MgPb₃S₄ (R-3m, #166) by r2SCAN0 → calculated widest gap near the Fermi level 1.595 eV, calculated gap between filled and empty levels 1.595 eV
(110)-oriented Pb₄SSe₄Sn surface (C2/m, #12), 8.1 Å thick film by HSE06 → calculated smallest direct gap 1.553 eV
B₁₂BaY (Fm-3m, #225), neutral yttrium self-interstitial, 56-site supercell, all Δμ = 0 relative to the elemental phases by PBEsol → formation energy 3.58 eV
(100)-oriented Ba₃Sr surface (C2/m, #12), 9.2 Å thick film by r2SCAN+D3(BJ)+SOC → density of states within about 0.2 eV of the Fermi level 1.406 states/eV per atom
(001)-oriented MoV₃ surface (Cmcm, #63), 6.4 Å thick film by HSE06 → density of states within about 0.2 eV of the Fermi level 0.811 states/eV per atom
Co21Ga2B6 (Fm-3m) by r²SCAN → density of states within about 0.4 eV of the Fermi level 0.934 states/eV per atom, spin polarisation near the Fermi level -59.83 %, largest spin moment on one atom 2.076 μB
Ge₃SiSn₆ (Cm, #8), neutral missing tin atom (site 2 of 6), 30-site supercell, all Δμ = 0 relative to the elemental phases by r2SCAN+SOC (remark: doubtful: it includes the strain energy of another functional's geometry) → formation energy 1.50 eV
Ge₂Hf₂Ru (P4/mbm, #127) by PBEsol → volume 16.7 Å³ per atom
F₅MnSr (C2/c, #15), cobalt substitutional on manganese, 1-in-4 replacement by HSE06 (remark: not the ground state) → calculated gap between filled and empty levels 2.170 eV, net spin moment of the cell 16 μB, largest spin moment on one atom 3.767 μB
C₄Hf₃V (Pm-3m, #221), zirconium substitutional on hafnium, 1-in-12 replacement by r²SCAN → lattice constant a 4.544 Å, mean distance from the doped site to its 6 nearest neighbours 2.285 Å, change in volume per atom 0.316 %
Ge₃Hf₄Mo (C2/c, #15), silicon substitutional on germanium (next to 2 Ge and 8 Hf), 1-in-12 replacement by optB88-vdW (remark: doubtful: it includes the strain energy of another functional's geometry) → substitution energy -0.54 eV
Ag₂AlCu₂Ga₂InSe₄Te₄ (C2, #5) by HSE06 → calculated band gap 1.24 eV
Co₇Fe₃ (P-6m2, #187) by PET-OMat-S (machine-learned potential) → elastic constant C44 67.36 GPa, Poisson's ratio (Hill average) 0.185
lead chromate (I4₁/a, #88) by PET-MAD-S 1.6 (machine-learned potential) → volume 14.0 Å³ per atom [observed: PbCrO4 (P21/c): volume 14.62 Å³/atom (diffraction)]
TiRuAgAl (I-4m2), (100) surface, 5.6 Å film by PET-OMAD-S (machine-learned potential) → surface energy 2.03 J/m²
Ni₆SbTe₂ (I4mm, #107) by r²SCAN → lattice constant a 3.794 Å, lattice constant c 18.95 Å
(110)-oriented N₅Nb₄ surface (I4/m, #87), 19.3 Å thick film by r²SCAN → mean distance to the nearest neighbour 2.078 Å, distance between the film's outermost nuclei 18.88 Å, shortest distance between two atoms 1.982 Å
AlCuV (I4mm, #107), neutral interstitial hydrogen atom, 27 atoms per supercell by HSE06 → density of states within about 0.4 eV of the Fermi level 0.372 states/eV per atom
(110)-oriented C1b MnNiSb surface, 4.1 Å thick film by PBEsol → density of states within about 0.2 eV of the Fermi level 0.625 states/eV per atom, spin polarisation near the Fermi level 66.12 %, largest spin moment on one atom 3.726 μB
(110)-oriented Mo₃TaTi₂ surface (P4mm, #99), 4.4 Å thick film by PBEsol → surface energy 2.60 J/m²
GaNi₄Sc (F-43m, #216), neutral missing gallium atom, 24-site supercell, all Δμ = 0 relative to the elemental phases by SCAN (remark: doubtful: it includes the strain energy of another functional's geometry) → formation energy 2.18 eV
(110)-oriented NbO-type tungsten mononitride surface, 9.6 Å thick film by HSE06 → calculated band gap 0.00 eV
AuCaGa₂Pd (P4/nmm, #129) by PET-OMat-S (machine-learned potential) → volume 20.1 Å³ per atom
HfN₄Nb₂Zr (P3m1, #156), bismuth substitutional on niobium (site 1 of 2), 1-in-8 replacement by HSE06 → density of states within about 0.4 eV of the Fermi level 0.172 states/eV per atom
Hf2N2Se (Immm) by SevenNet-l3i5 (machine-learned potential) (remark: without LO-TO splitting) → highest zone-center phonon frequency 614 cm⁻¹
InPd₂Pu₂ (P4/mbm, #127) by LDA (remark: not the ground state) → density of states within about 0.2 eV of the Fermi level 3.654 states/eV per atom, spin polarisation near the Fermi level 82.52 %, largest spin moment on one atom 5.081 μB
As₂Ga₆P₃Sb (Pm, #6), neutral missing gallium atom (site 3 of 6), 24-site supercell, all Δμ = 0 relative to the elemental phases by LDA (remark: doubtful: it includes the strain energy of another functional's geometry) → formation energy 2.87 eV
Pb3O4 (Pbam) by mTASK → mean electron effective mass 0.74 electron masses
Ag2SiAs2 (I-42d) by sX-LDA → calculated band gap 0.52 eV
S₅Sn₆Te₄ (P1, #1) by PET-OMAD-S (machine-learned potential) (remark: doubtful: it includes the strain energy of another functional's geometry) → energy of mixing from Sn2Te3 and Sn2S3 in the R-3m structure 26.29 meV/atom
(100)-oriented GeTa₂ surface (Pnma, #62), 13.6 Å thick film by HSEsol → work function 3.59 eV
marrite (AgAsPbS₃), (001) surface, 7.3 Å thick film by WC → calculated smallest direct gap 1.371 eV